According to HSE06, calcium gallogermanate (C2, No. 5) has a computed smallest valence-to-conduction band separation at the same k-point of 5.08 eV, a computed fundamental gap including spin–orbit effects of 5.08 eV, a ρ$_{calc}$ of 4.55 g/cm³ and an E$_{hull}$ (compound itself excluded from the hull) of 21 meV per atom.
According to HSE06+D3, Ag2 Ge1 S1 Te2 (Cmc2$_1$, No. 36) has a computed smallest valence-to-conduction band separation at the same k-point of 1.09 eV, a ρ$_{calc}$ of 6.00 g/cm³ and an E$_{hull}$ (compound itself excluded from the hull) of 84 meV per atom.
At the r2SCAN level, Fe1 Mg1 O6 Pr2 (C2/m, No. 12) (remark: 4f levels left out) shows a computed smallest valence-to-conduction band separation at the same k-point of 1.12 eV.
According to HSE06, sodium hexafluorotitanate (P321, No. 150) has a computed smallest valence-to-conduction band separation at the same k-point of 7.30 eV, a ρ$_{calc}$ of 2.71 g/cm³ and an E$_{hull}$ (compound itself excluded from the hull) of -66 meV per atom. Measurements on Na2TiF6 (hexagonal, P-3m1) find a density of 2.78 g/cm³.
According to HSE06+D3, Ge1 In1 Te3 (P-31m, No. 162) has a computed smallest valence-to-conduction band separation at the same k-point of 1.08 eV, a ρ$_{calc}$ of 6.38 g/cm³ and an E$_{hull}$ (compound itself excluded from the hull) of -26 meV per atom.
According to HSE06, Zn3Se2S (Cc) has a computed smallest valence-to-conduction band separation at the same k-point of 2.74 eV.
According to r2SCANh, nickel oxide (Fm-3m, No. 225) has a computed smallest valence-to-conduction band separation at the same k-point of 4.38 eV, a ρ$_{calc}$ of 6.88 g/cm³ and an E$_{hull}$ (compound itself excluded from the hull) of -117 meV per atom. Measurements on it find a density of 6.72 g/cm³ (298 K). Measurements on NiO (R-3m) find a band gap of 4.0 eV (powder, O K-edge x-ray emission and absorption).
At the r2SCAN+rVV10 level, S1 Sn1 Te1 (P2$_1$/c, No. 14) shows a computed smallest valence-to-conduction band separation at the same k-point of 1.40 eV.
At the HSE06 level, Ga1 O6 Y3 (Cmc2$_1$, No. 36) shows a computed smallest valence-to-conduction band separation at the same k-point of 5.60 eV, a ρ$_{calc}$ of 5.44 g/cm³ and an E$_{hull}$ (compound itself excluded from the hull) of 6 meV per atom. Experiment gives it a band gap of 5.49 eV (powder, UV-visible absorption).
According to HSE06+D3, ZnInAsTe (R3m) has a computed smallest valence-to-conduction band separation at the same k-point of 1.15 eV, a computed fundamental gap including spin–orbit effects of 0.94 eV, a ρ$_{calc}$ of 5.78 g/cm³ and an E$_{hull}$ (compound itself excluded from the hull) of 15 meV per atom.
At the r2SCAN+U level, Ba3 Mn1 O9 Sb2 (C2/c, No. 15) shows a computed smallest valence-to-conduction band separation at the same k-point of 2.23 eV.
At the HSE06 level, Mo2 O9 Zn3 (P2$_1$/m, No. 11) shows a computed smallest valence-to-conduction band separation at the same k-point of 4.58 eV.